Computed values

Formula & Space group & Case & Method & Remark & Formation energy [eV/atom] & observed \\
\hline
Ga3 In1 N5 Y1 & Imm2 & - & DFT-PBE & - & -0.22 & - \\
S2 Se4 Sn2 V1 & C2/m & - & DFT-r2SCAN & doubtful: it includes the strain energy of another functional's geometry & -0.52 & - \\
Sc1 Sn6 Ti6 & P6/mmm & - & DFT-PBE & - & -0.40 & - \\
zincblende Si$_{0.5}$Ge$_{0.5}$ & - & - & MS2 & doubtful: it includes the strain energy of another functional's geometry & 0.04 & - \\
Ba2 Nb1 O6 Zr1 & Fm-3m & - & SevenNet-l3i5 (machine-learned potential) & - & -2.98 & - \\
Au1 In8 Sb1 & C222 & - & DFT-PBEsol & - & -0.04 & - \\
Ag1 Na1 O1 & I4/mmm & initially I4/mmm & WC & - & -0.84 & - \\
Al1 N6 Sc2 Y3 & Cm & - & AM05 & doubtful: it includes the strain energy of another functional's geometry & -1.60 & - \\
AuScSe2 & P3m1 & - & PW91 & doubtful: it relaxed to a cell whose proportions differ from the given one's by over 8% & -0.94 & - \\
C2 W3 Zr1 & P6$_3$/mmc & - & BLYP & doubtful: it includes the strain energy of another functional's geometry & 0.15 & - \\
NbMn$_2$ Laves phase & - & in the ferromagnetic phase & DFT-PBE & - & -0.19 & NbMn2 (C14 Laves, MgZn2-type, P63/mmc): formation enthalpy = -0.1556 eV/atom (298 K, drop isoperibolic calorimetry in Ni bath) \\
ordered Cd$_{0.2}$Zn$_{0.8}$S$_{0.2}$Te$_{0.8}$ & Imm2 & - & MACE-MPA-0+D3(BJ) (machine-learned potential) & - & -0.46 & - \\
Fe1 Mn1 Ni4 O8 & F-43m & - & PBE+U & - & -1.34 & - \\
ellisite (Tl$_3$AsS$_3$) & - & - & DFT-PBE & - & -0.33 & - \\
Ti3Ta3Al2C4 & P3m1 & - & MACE-MPA-0 (machine-learned potential) & - & -0.75 & - \\
Au1 Cu1 Ga2 Se4 & I-4 & - & DFT-PBEsol & - & -0.38 & - \\